| formula | symmetry | method | mean atomic volume [A^3/atom] | observed |
|---|---|---|---|---|
| titanium cobalt zinc antimonide (TiCoZnSb$_{2}$) | #8 | r²SCAN+rVV10 | 20.0 | - |
| CrSi3 | P6222 | DFT-r2SCAN | 13.0 | - |
| PdAs$_{2}$S$_{4}$ | #12 | r²SCAN+rVV10 | 24.0 | - |
| chromium manganese carbide (Cr$_{3}$Mn$_{3}$C) | #227 | DFT-r2SCAN | 11.9 | - |
| CaHf(BO$_{3}$)$_{2}$ | #146 | PBE0 | 11.4 | - |
| bismuth indium sulfide (BiInS$_{2}$) | #11 | r²SCAN+rVV10 | 25.8 | - |
| vanadium molybdenum fluoride (VMoF$_{8}$) | #12 | r²SCAN+U+rVV10 | 15.3 | - |
| Tc2OBr2Cl4 | C2/m | r²SCAN+rVV10 | 22.7 | - |
| CoPtGa2Te6 | R3 | r²SCAN+rVV10 | 25.8 | - |
| Y$_{2}$Mg$_{4}$C$_{3}$Se | #13 | DFT-r2SCAN | 18.6 | - |
| AlBO$_{3}$ | #60 | DFT-r2SCAN | 8.1 | AlBO3 (R-3c): volume 7.91 Å³/atom (diffraction) |
| hafnium molybdenum oxide (HfMoO$_{4}$) | #14 | r²SCAN+U | 12.1 | - |